Computed values

DFT-PBE gives InAlO3 in R3c (+1% biaxial strain in the (0001) plane) a strain energy of 2.635 meV/atom and a mean in-plane normal stress in the tension-positive convention of 4.249 GPa.

SevenNet-l3i5 (machine-learned potential) gives CsCl-type TaRu (remark: doubtful: the cell is unstable against strain in DFT) a c<sub>11</sub> of 251.4 GPa, a c<sub>12</sub> of 260.6 GPa and a c<sub>44</sub> of 73.86 GPa.

revTPSS gives Ag3In3Bi2 in Pm (at 1.5 GPa) (remark: doubtful: it relaxed to a cell whose proportions differ from the given one's by over 8%) a volume per atom of 22.8 Å³/atom.

PBE+U gives SnSiO<sub>4</sub> in Cmmm a theoretical band-gap energy of 1.84 eV.

DFT-PBE gives marcasite-type iron diselenide in Pnnm a unit cell dimension a of 4.809 Å, a length of lattice vector b of 5.788 Å, a c-axis lattice parameter of 3.606 Å, a mass density of 7.075 g/cm3, an avg. NN distance r<sub>NN</sub> of 2.372 Å and a shortest Se nearest-neighbour distance of 2.372 Å. Experiment gives it a = 4.801, b = 5.787, c = 3.586 Å (single crystal, on the paper's own axes) and a density of 7.21 g/cm³ (ferroselite).

PBEsol+D3(BJ) gives In<sub>2</sub>Na<sub>2</sub>GeS<sub>6</sub> in Cc (-0.8% uniaxial strain along [001]) a theoretical E<sub>g</sub> (direct) of 2.248 eV. As measured, unstrained In2Na2GeS6 (Cc) has a band gap of 3.17 eV (powder, 298 K, UV-vis diffuse reflectance).

DFT-PBE predicts that Fe<sub>4</sub>TaSc in P-6m2 (spins ferromagnetic) has an electronic density of states near the Fermi level (within about 0.4 eV) of 0.983 states/eV per atom, a degree of spin polarisation around E<sub>F</sub> of -6.38 % and a maximum spin magnetic moment on a single atom of 1.661 μB. As measured, Fe4TaSc (alloy, P63/mmc) has an ordered moment of 0.32 μB (for Fe, 1.5 K, neutron powder diffraction).

Stillinger-Weber (force field) gives Hg3SSeTe in P3m1 (remark: without LO-TO splitting) a highest Γ-point phonon frequency of 331 cm⁻¹.

HSE06@PBE gives Ge<sub>4</sub>SSe<sub>3</sub> in Pm (-1.6% biaxial strain in the (001) plane) a theoretical band-gap energy of 0.95 eV. When GeS0.25Se0.75 (alloy, Pnma) is measured, the band gap is 1.27 eV (nanostructure, diffuse reflectance).

optB86b-vdW gives millerite-type nickel selenide an electronic density of states near the Fermi level (within about 0.2 eV) of 0.549 states/eV per atom.

DFT-PBE predicts that B<sub>2</sub>NSb in R3m has an electronic density of states near the Fermi level (within about 0.2 eV) of 0.185 states/eV per atom and a Fermi velocity averaged over the Fermi surface of 4.006 10⁵ m/s.

PET-OMat-S+D3(BJ) (machine-learned potential) gives a 2D form of Hf<sub>3</sub>S<sub>5</sub>Te (+1.5% biaxial strain in its plane) a lowest zone-center optical phonon frequency (negative if imaginary) of 49.41 cm⁻¹.